Al2CO (P-4m2) | r2SCAN | volume per atom: 11.1 Å³/atom
Cd4S3Se (Cm) | HISS | volume per atom: 25.9 Å³/atom
InAl4N5 (R-3m) | r2SCAN | volume per atom: 9.1 Å³/atom
HfNb3 (P4/mmm) | OFR2 | volume per atom: 18.5 Å³/atom
SrTiNb2O8 (C2/m) | HSE12s | volume per atom: 15.7 Å³/atom
CaCu3B (P-6m2) | vdW-DF-C09 | volume per atom: 13.8 Å³/atom
Ga2PdY (R-3m) | vdW-DF3-opt1 | volume per atom: 18.8 Å³/atom
HfO2 (Pnma) | r²SCAN+D3(BJ)-ATM | volume per atom: 11.5 Å³/atom; vs measured: HfO2 (P21/c): volume 11.53 Å³/atom (diffraction)
SZn (P3m1) | r²SCAN+D3(BJ)-ATM | volume per atom: 19.4 Å³/atom; vs measured: SZn (16-layer polytype, P63mc): volume 19.78 Å³/atom (diffraction)
AlCuTe2 (I-42d) | PBEsol+U | volume per atom: 27.1 Å³/atom
Li5CuO4 (C2/m), -1.5% biaxial strain in the (100) plane | PBEsol | volume per atom: 9.2 Å³/atom
9R-BaO3Ru | r2SCAN | volume per atom: 13.7 Å³/atom; vs measured: volume 13.78 Å³/atom (diffraction)